First-principles data

* Hg₂SSe (P6₃mc, no. 186): HSE calculated band-gap energy 0.00 eV
* DyLaRu6BC3 (P-6m2): r²SCAN+D3(BJ)-ATM (remark: doubtful: the cell isn't fully relaxed) calculated band-gap energy 0.00 eV
* (112̄0)-oriented InN₂Sc surface (R3̄m, no. 166), 6.6 Å film: HSEsol calculated band-gap energy 1.25 eV
* (112̄0)-oriented AlB₂P₂Sb surface (P3m1, no. 156), 5.4 Å film: GGA-PBE calculated band-gap energy 0.00 eV
* wurtzite ZnS (P63mc), (11-20) surface, 7.6 Å film: GGA-PBEsol calculated band-gap energy 2.73 eV [experiment: bulk ZnS (2H, P63mc): band gap = 3.91 eV (2 K, gap at Gamma)]
* sodium chloride (I4/mmm, no. 139): PBE0@PBE calculated band-gap energy 7.07 eV [experiment: NaCl (rock-salt, Fm-3m): band gap = 8.5 eV (approximate)]
* rutile HfO2 (P42/mnm), (001) surface, 19.4 Å film: HSE06@PBE calculated band-gap energy 5.25 eV [experiment: bulk HfO2 (amorphous): band gap = 5.7 eV (electron energy loss spectroscopy)]
* AsPTa₂ (Pc, no. 7): GGA-PBE calculated band-gap energy 0.00 eV
* Cs3OBr (Pm-3m): HSEsol calculated band-gap energy 1.29 eV
* S₃Sb₈Se₆Te₃, two-dimensional crystal: PBEsol+D3(BJ) (remark: doubtful: a label or description may not fit the structure that was computed) calculated band-gap energy 0.69 eV
* GeMg₄N₈Si₃ (P1, no. 1): LDA calculated band-gap energy 3.92 eV
* NbAsP (C2/m), (100) surface, 8.0 Å film: LDA calculated band-gap energy 0.00 eV
* LaScAl2O6 (Imm2), (100) surface, 10.6 Å film: HSE (remark: doubtful: the cells may differ in a second way, such as a distortion that only some of them made, so their differences needn't come from the stated change) calculated band-gap energy 4.91 eV
* LiCaP (P-62m), (10-10) surface, 12.0 Å film: HSE06@PBE calculated band-gap energy 1.57 eV
* rutile SnO2 (P42/mnm), (100) surface, 4.8 Å film: HSE06@PBE calculated band-gap energy 3.26 eV [experiment: bulk SnO2 (P42/mnm): band gap = 3.6 eV (300 K, optical)]
* Co₂InNa₃O₆ (C2/m, no. 12): r²SCAN calculated band-gap energy 1.78 eV
* BiSbSe2Te (C2/m): PBE+D3 calculated band-gap energy 0.27 eV [experiment: BiSbSe2Te (alloy, R-3m): band gap = 0.16 eV (300 K, onset of infrared transmittance)]
* InI, (001) film, about 12 Å thick, with Au for the outermost In: GGA-PBEsol calculated band-gap energy 1.07 eV
* (0001)-oriented alumina surface (P3₁21, no. 152), 11.0 Å film: HSE06@PBE calculated band-gap energy 5.30 eV [experiment: bulk Al2O3 (α, R-3c): band gap = 8.8 eV (300 K)]
* (010)-oriented GeN₄SiSn surface (P2₁/m, no. 11), 7.9 Å film: HSE03 calculated band-gap energy 0.92 eV
* perovskite KMgF3 (Pm-3m): HSE06@PBE calculated band-gap energy 9.54 eV
* HfO₃Sn (R3̄, no. 148), two-dimensional crystal, 1 layer: GLLB-SC calculated band-gap energy 5.70 eV
* Mg3ZnO4 (Pm-3m): PBE0@PBE calculated band-gap energy 4.72 eV
* SrCu2O2 (I41/amd): GGA-PBEsol calculated band-gap energy 1.76 eV [experiment: band gap = 3.3 eV]